Simulation summary

r2SCAN+D3(BJ) run on 1T-TiSe2 (space group P-3m1), sheet, 2 layers finished: mean distance to the nearest neighbour = 2.548 Å, height between the outermost atoms = 9.132 Å, mean spacing of the layers = 6.080 Å
PBE run on Ba₂PtH₆ (space group Cmce), (110) surface plane, 10.9 Å thick layer finished: electron affinity = 1.6 eV
PBE run on HfN (space group P6₃/mmc), (10-10) surface plane, 8.1 Å thick layer finished: work function = 3.7 eV [lab value: HfN (Fm-3m): work function = 3.7 eV]
PBEsol run on YSc₂InN₄ (space group P2/m), neutral yttrium vacancy, 32-atom host supercell (remark: doubtful: the moment doesn't fit the electron count, so bands are partly filled on this k-mesh) finished: net spin moment of the cell = 0.659 μB, largest spin moment on one atom = 0.083 μB
LDA (VWN) run on AlCu (space group R-3m) finished: density of states within about 0.4 eV of the Fermi level = 0.338 states/eV per atom
MACE-MPA-0 (machine-learned potential) run on Zr₂CS MAX phase, chlorine on the carbon site, 1/8 substitution finished: substitution energy = 1.6 eV
PBE run on Si3N4, (0001) film, about 7 Å thick, with Sb for the outermost N finished: electron affinity = 3.6 eV
HSE06@PBE run on AgTaO₃ (space group R-3c) finished: computed widest gap near the Fermi level = 3.836 eV, computed gap between filled and empty levels = 3.836 eV
r2SCAN run on SnGe7Si2 (space group R3m), Ga substituting for Si (next to 4 Ge), 16.7% Ga finished: density of states within about 0.4 eV of the Fermi level = 0.090 states/eV per atom
r2SCAN run on Y2O3 (space group R-3c) finished: energy of formation = -3.8 eV per atom [lab value: Y2O3 (cubic, Ia-3): formation enthalpy = -1905 kJ/mol (298 K)]
PBEsol run on InAlB₂Sb₄ (space group Cm), (010) surface plane, 4.0 Å thick layer finished: mean distance to the nearest neighbour = 2.330 Å, distance between the film's outermost nuclei = 3.087 Å, shortest distance between two atoms = 2.183 Å
LDA run on CrBr3 (space group R-3), sheet, 2 layers finished: largest spin moment on one atom = 2.891 μB
PBE+D3(BJ) run on Ce₂TeI₂ (space group R-3m), two-dimensional (2D) nanosheet, 1 ML finished: cleavage energy = 0.3 J/m²
r2SCAN run on MnP-type NiSi (space group Pnma), aluminum on the silicon site, 1/16 substitution finished: substitution energy = -0.1 eV
r2SCAN+D3(BJ) run on InGaSSe (space group R3m) (remark: doubtful: it includes the strain energy of another functional's geometry) finished: energy of formation = -0.7 eV per atom
PBEsol run on ordered Cd₀.₅Zn₀.₅O (space group P-4m2), neutral cadmium vacancy, 32-atom supercell, -2.4% in-plane biaxial strain, (001)-oriented in the ordered crystal's frame, pure-element reservoirs finished: defect formation energy = 4.3 eV
PBEsol run on MoPt₂, (001)-oriented slab, ~12 Å thick, outermost Pt replaced by Pd finished: mean distance to the nearest neighbour = 2.695 Å, height between the outermost atoms = 10.90 Å, distance from a replaced site to the nearest atom of the rest of the film = 2.667 Å
PBEsol run on Ga₂CO (space group P3m1), (11-20) surface plane, 8.3 Å thick layer (remark: doubtful) finished: work function = 5.1 eV
r2SCAN+D3(BJ) run on Sb2SeTe2 (space group R3m), sheet, 2 layers (remark: doubtful) finished: ionization potential = 4.5 eV
vdW-DF-cx run on Pt₂Si₃C₃Sn₂ (space group P3m1), neutral carbon vacancy (next to 1 Si), 40-atom host supercell finished: density of states within about 0.4 eV of the Fermi level = 0.233 states/eV per atom
PBEsol run on thiospinel FeCr₂S₄ finished: density of states within about 0.4 eV of the Fermi level = 0.520 states/eV per atom, spin polarisation near the Fermi level = 77.62 %, largest spin moment on one atom = 2.664 μB [lab value: ordered moment = 3.69 μB (for Fe, 4 K, neutron powder diffraction)]
r2SCAN+D3(BJ) run on 1T-SnSe₂ (space group P-3m1), neutral copper at an interstitial site, 27-atom host supercell finished: largest shift of a host atom = 0.258 Å
PBE run on Cd₂TiSnO₆ (space group R3) finished: hole mass (harmonic mean over directions) = 1.275 m_e
PBEsol run on ordered Ga₀.₆Al₀.₄As (space group Cm), germanium on the gallium site (site 1 of 3), 1/9 substitution (remark: doubtful) finished: substitution energy = 1.2 eV
PBE run on MgCdZn₂O₄ (space group Pm) finished: energy of formation = -1.6 eV per atom
PBEsol run on TaVC₂ (space group P4/mmm), (110) surface plane, 8.6 Å thick layer finished: density of states within about 0.2 eV of the Fermi level = 0.517 states/eV per atom
PBE run on ZrTiO4 (space group P21), (100) surface, 4.8 Å film finished: electron affinity = 4.2 eV
r2SCAN run on MgO, (10-10)-oriented slab, ~12 Å thick, outermost Mg replaced by Ni finished: work function = 5.5 eV
PBEsol run on MgZnLa₄O₈ (space group Cmmm) finished: density = 6.820 g/cm³, mean distance to the nearest neighbour = 2.125 Å, lattice constant a = 5.484 Å, lattice constant b = 12.51 Å, lattice constant c = 5.487 Å, mean distance from Mg to its 4 nearest neighbours = 1.924 Å
PBEsol run on ordered In₀.₅Ga₀.₅N (space group P3m1), neutral gallium vacancy (site 2 of 2), 32-atom cell, μi = μi(pure element) finished: defect formation energy = 6.7 eV
PET-OMAD-S (machine-learned potential) run on AlAg (space group P4/mmm) finished: energy of mixing from Al and Ag in the Fm-3m structure = -60.28 meV/atom
PBEsol run on Ta₂VC₃ (space group I4/mmm) finished: elastic constant C33 = 679.7 GPa, elastic constant C44 = 175.3 GPa, Poisson's ratio (Hill average) = 0.224